Calculated properties

crystal, space group, system, theory, result, lab value
cubic double perovskite strontium magnesium tungstate, -, -, r²SCAN, volume 12.4 Å3/atom, -
monoclinic zirconium(IV) oxide, P2₁/c, -, r²SCAN, volume 11.8 Å3/atom, volume = 11.74 Å³/atom (diffraction)
orthorhombic platinum germanide (Pt₅Ge), Cmmm, -, r²SCAN, volumetric mass density 19.05 g/cm³; E_hull (compound itself excluded from the hull) 91 meV atom⁻¹; atomisation energy per atom 5.50 eV per atom; DOS(EF) 0.89 per eV per atom, -
NaYI4, P2/c, (120) surface, r²SCAN, γ_surf 0.15 J m-2, -
Sb2O3, Fd-3m, -, r²SCAN, computed minimum direct band gap 3.86 eV, "Sb2O3 (Pccn): optical gap = 3.32 eV (taking the transition as direct, at an unstated temperature, by diffuse reflectance, on a powder)"
orthorhombic intermetallic RaNi₂Zn, Pmma, -, r²SCAN, bulk modulus B0 38 GPa, -
cubic intermetallic LaPt₇, Fm3̄m, no spin, r²SCAN, formation energy -0.39 eV per atom, -
Zn5Te4S, Imm2, -, r2SCANh, formation energy -0.67 eV per atom, -